With PBE+D3(BJ), we obtain for MoS8W3 [Pmm2, orthorhombic] (under biaxial strain of -1% in the (010) plane) a cell volume per atom of 17.1 Å3/atom.
With r2SCAN, we obtain for AsPTa2 [Imm2, orthorhombic] (+1.5% uniaxial deformation along [010]) a cell volume per atom of 16.6 Å3/atom.
Calculations on NbSi3C2Ge2 [P3m1] with PBEsol yield a cell volume per atom of 14.2 Å3/atom.
Calculations on rock-salt AlP [Fm-3m, cubic] with r2SCAN yield a cell volume per atom of 16.1 Å3/atom.
With PBE, we obtain for Si3Sn [P-4m2, tetragonal] a cell volume per atom of 23.9 Å3/atom.
With PBE, we obtain for FePt2Ni4 [R-3m] (-1.6% biaxial strain in the (0001) plane) a cell volume per atom of 12.5 Å3/atom.
Calculations on O4SiZr [P6_3mc, hexagonal] with PBEsol yield a cell volume per atom of 23.4 Å3/atom. When O4SiZr (I41/amd) is measured, the volume is 10.97 Å³/atom (diffraction).
Calculations on Mg3O5Zn2 [R-3m, rhombohedral] (-2% uniaxial deformation along [1-100]) with PBEsol yield a cell volume per atom of 9.4 Å3/atom.
With PBEsol, we obtain for RuWO5 [Amm2] a cell volume per atom of 12.8 Å3/atom.
With PET-MAD-S 1.6 (machine-learned potential), we obtain for GaInN2 [Pmc2_1, orthorhombic] (Pm chemical order, 67% hetero-pairs) a cell volume per atom of 13.3 Å3/atom.
With PET-OMAD-S (machine-learned potential), we obtain for Hf2ZrN2 [R-3m] a cell volume per atom of 13.8 Å3/atom.
With SevenNet-l3i5 (machine-learned potential), we obtain for Ag2AuCuIn [R3m, rhombohedral] a cell volume per atom of 18.0 Å3/atom.
Calculations on Bi2In2Li3 [C2/m, monoclinic] with PBEsol yield a cell volume per atom of 23.1 Å3/atom.
Calculations on KLaO6Ti2 [I-42m, tetragonal] with PBEsol+U yield a cell volume per atom of 11.9 Å3/atom.
With SevenNet-l3i5 (machine-learned potential), we obtain for Ge3Si11 [R3m, rhombohedral] (+1% uniaxial deformation along [0001]) a cell volume per atom of 21.2 Å3/atom.
With WC, we obtain for CdO4Zn3 [Amm2, orthorhombic] a cell volume per atom of 13.4 Å3/atom.